DFT results

hexagonal Cl2 P2 Ru1 W1 [#187] was studied in MACE-MPA-0 (machine-learned potential) (remark: doubtful: it includes the strain energy of another functional's geometry), where its heat of formation equals -0.07 eV/atom. Within DFT (PBEsol), monoclinic C1 Ge1 Pb2 [#8] is found to have a heat of formation of 0.99 eV/atom. Within WC, cubic perovskite SrTiO3 is found to have a heat of formation of -3.24 eV/atom. In experiments on it, the formation enthalpy is -1672.4 kJ/mol (298 K). hexagonal N6 Nb5 Zr1 [#187] was studied in vdW-DF2, where its heat of formation equals -1.34 eV/atom. Within PET-OMAD-S (machine-learned potential), trigonal C1 Ge1 Si1 Zr1 [#156] is found to have a heat of formation of -0.11 eV/atom. orthorhombic Hf3 O8 Sn1 [#24] was studied in MACE-MPA-0 (machine-learned potential), where its heat of formation equals -3.21 eV/atom. hexagonal Li2 O4 Ta1 Zn1 [#187] was studied in r2SCAN meta-GGA (remark: doubtful: it includes the strain energy of another functional's geometry), where its heat of formation equals -2.25 eV/atom. Within DFT (PBEsol), ZnSn2GeO4 [Cm] (remark: doubtful: it includes the strain energy of another functional's geometry) is found to have a heat of formation of -1.18 eV/atom. Mo7Ir3 [P3m1] was studied in MACE-MPA-0 (machine-learned potential), where its heat of formation equals 0.05 eV/atom. orthorhombic Nb3 O8 Ta1 [#65] was studied in r2SCAN meta-GGA, where its heat of formation equals -2.78 eV/atom. orthorhombic Ca1 O4 S1 [#31] was studied in SevenNet-l3i5 (machine-learned potential), where its heat of formation equals -2.18 eV/atom. Experiment gives Ca1 O4 S1 (Cmcm) a formation enthalpy of -1434 kJ/mol (high-temperature oxide melt solution calorimetry). Within DFT (PBEsol), SiH4 [Cmcm] is found to have a heat of formation of 0.36 eV/atom. tetragonal Ir1 Mn6 N2 Pt1 [#123] was studied in PET-OMat-S (machine-learned potential), where its heat of formation equals -0.33 eV/atom. Within SevenNet-0 (machine-learned potential), orthorhombic Nb1 O10 Ta3 [#25] is found to have a heat of formation of -2.77 eV/atom. Within MACE-MPA-0 (machine-learned potential), tetragonal Hf1 Nb1 O6 Pb2 [#123] is found to have a heat of formation of -2.38 eV/atom. Within PET-OMAD-S (machine-learned potential), tetragonal Al1 N4 Sc2 Y1 [#123] is found to have a heat of formation of -1.71 eV/atom.